Q: What does PBE give for Ga₃PAs₂ (space group I-4m2, #119) (remark: without LO-TO splitting)?
A: The ω_max(Γ) is 336 cm^-1.

Q: What does optB88-vdW give for HfRu₂TiO₈ (space group P4mm, #99) (remark: doubtful)?
A: The conduction-band effective mass is 1.93 m_e.

Experimentally, GeTe (Fm-3m) has a density of 5.97 g/cm³ (NaCl type, solid at the melting point) and a = 6.02 Å (diffraction).
Q: What does PBE give for cubic GeTe (space group Fm-3m, #225)?
A: The calculated density is 6.160 g cm⁻³, the ⟨dNN⟩ is 2.999 angstrom, the lattice parameter a is 5.999 angstrom and the minimum distance from Ge to any other atom is 2.999 angstrom.

Task: estimate the SCAN result for ScCd (space group Pm-3m, #221) (on the lattice of ScRu).
Answer: density of states within about 0.2 eV of the Fermi energy 0.811 states/eV per atom and Fermi-surface average of vF 3.987 10⁵ m/s